First-principles data

## InGaNAs (Pmm2, no. 25), (100) biaxial strain ε∥ = -2%, ordered-cell indexing
PBEsol results
lattice constant a: 3.625 Å
lattice constant b: 3.776 Å
lattice constant c: 5.344 Å

## W₂MoGeSi₅ (I4mm, no. 107)
r2SCAN results
density of states within about 0.4 eV of the Fermi level: 0.113 states/eV per atom

## vacancy-ordered double perovskite K₂PtBr₆ (111) surface (Fm-3m, no. 225), 18.3 Å thick film
LDA results
ionization potential: 6.45 eV

## ferroelectric LiTaO3 (R3c), Pd substituting for Li, 1 in 8
B3LYP results
calculated gap between filled and empty levels: 0.000 eV
net spin moment of the cell: 1 μB
largest spin moment on one atom: 0.784 μB

## BaSrTiSnO₆ (F-43m, no. 216), Ba-site K (K_{Ba}), 1 out of 4
r2SCAN results
remark: doubtful: it includes the strain energy of another functional's geometry
substitution energy: 4.72 eV

## m-HfO₂ (001) surface, 7.8 Å thick film
SevenNet-l3i5 (machine-learned potential) results
remark: doubtful: the cells may differ in a second way, such as a distortion that only some of them made, so their differences needn't come from the stated change
surface energy: 1.22 J/m2

## CoFe (10-10) surface (R-3m, no. 166), 5.7 Å thick film
PBE results
work function: 4.52 eV

## SrZnPF (100) surface (P4/nmm, no. 129), 8.1 Å thick film
vdW-DF2 results
electron affinity: 2.39 eV

## CdS (P63/mmc), (10-10) surface, 9.9 Å film
HSE06@PBE results
ionization potential: 6.24 eV
experimental value: CdS (P63mc): ionisation energy = 7.21 eV

## NbC (110) surface (F-43m, no. 216), 5.1 Å thick film
LDA results
work function: 4.02 eV
experimental value: NbC (Fm-3m): work function = 3.8 eV

## face-centered cubic Ru
AM05 results
density of states within about 0.4 eV of the Fermi level: 0.981 states/eV per atom

## ordered Sn₀.₅Ge₀.₅O₂ (010) surface (Cmmm, no. 65), 9.8 Å thick film
RPBE results
electron affinity: 5.97 eV

## B8 AlAs
PET-OMat-S (machine-learned potential) results
volume: 18.7 Å³/atom
experimental value: AlAs (F-43m): volume = 22.67 Å³/atom (diffraction)

## InGa2Al2P5 (R3m)
PBEsol results
elastic constant C13: 42.73 GPa
elastic constant C33: 163.0 GPa
elastic constant C44: 39.10 GPa

## ordered CdSe₀.₂Te₀.₈ (R3m, no. 160)
bond-order (force field) results
remark: without LO-TO splitting
highest zone-center phonon: 208 cm-1

## ordered Ga₀.₂Al₀.₈P (11-20) surface (R3m, no. 160), 3.9 Å thick film
PBE results
mean distance to the nearest neighbour: 2.302 Å
distance between the film's outermost nuclei: 2.322 Å
shortest distance between two atoms: 2.300 Å

## fluorite CdF₂ (111) surface, 6.2 Å thick film
HSE06@PBE results
calculated band gap: 5.31 eV
experimental value: bulk CdF2 (Fm-3m): band gap = 8.0 eV (approximate)

## ordered Hg₀.₅Zn₀.₅Ga₂S₄ (P1, no. 1), neutral vacant S site (Va_{S}) (site 2 of 4), simulation box of 28 atoms
HSE06@PBE results
calculated widest gap near the Fermi level: 2.552 eV
calculated gap between filled and empty levels: 2.552 eV

## MgCrO₄ (Cmcm, no. 63)
PBEsol results
lattice constant a: 5.474 Å
lattice constant b: 8.330 Å
lattice constant c: 6.361 Å
density: 3.212 g/cm³
mean distance to the nearest neighbour: 1.713 Å
mean distance from Mg to its 6 nearest neighbours: 2.088 Å
experimental value: a = 5.497, b = 8.368, c = 6.147 Å (diffraction, on the paper's own axes)

## GeSi₂N₄ (P2₁/m, no. 11), N-site C (C_{N}) (site 1 of 4), 6.25% C substitution
HSE06 results
remark: doubtful
calculated widest gap near the Fermi level: 2.054 eV

## WSeS (P-6m2, no. 187)
PBE+D3(BJ) results
lattice constant a: 3.214 Å
lattice constant c: 12.47 Å

## Y₃Ru (Pnma, no. 62)
PET-OMat-S (machine-learned potential) results
volume: 26.8 Å³/atom

## Cd₉ZnHg₂S₁₂ (Cm, no. 8)
PBEsol results
formation energy: -0.56 eV/atom

## Mo₂CuAl₅ (P4/mmm, no. 123)
PBE results
lattice constant a: 3.779 Å
lattice constant c: 8.284 Å

## MnCoPtNi (110) surface (Pmm2, no. 25), 8.5 Å thick film
LDA results
remark: doubtful: it includes the strain energy of another functional's geometry
surface energy: 2.59 J/m2

## MnNiSeTe (11-20) surface (P3m1, no. 156), 3.9 Å thick film
PBE results
remark: doubtful
work function: 4.68 eV

## 1T-SnSe₂ (P-3m1, no. 164)
PBE+D3 results
volume: 26.9 Å³/atom
experimental value: volume = 25.64 Å³/atom (diffraction)

## Ti₂ZrCN₂ (110) surface (I4mm, no. 107), 4.4 Å thick film
r2SCAN results
mean distance to the nearest neighbour: 2.083 Å
distance between the film's outermost nuclei: 2.310 Å
shortest distance between two atoms: 2.035 Å

## Li₂VAlO₄ (100) surface (Pmmn, no. 59), 4.0 Å thick film
PBEsol results
ionization potential: 2.68 eV

## Co₃NiSi₈ (Pm-3m, no. 221), neutral vacant Co site (Va_{Co}), pure-element reservoirs, 24-atom supercell
PBE results
remark: doubtful: it includes the strain energy of another functional's geometry
formation energy: 2.41 eV

## ScNbO₄ (I4₁/a, no. 88)
PBEsol results
electron effective mass: 2.01 m_e

## ZrO2 (P42/nmc), (100) surface, 14.3 Å film
PBEsol results
remark: doubtful: the cells may differ in a second way, such as a distortion that only some of them made, so their differences needn't come from the stated change
surface energy: 1.21 J/m2
experimental value: ZrO2 (tetragonal, P42/nmc): mean surface energy = 0.9 J/m² (nanostructure, surface enthalpy, nanocrystalline samples, area from XRD crystallite size, oxide melt solution calorimetry)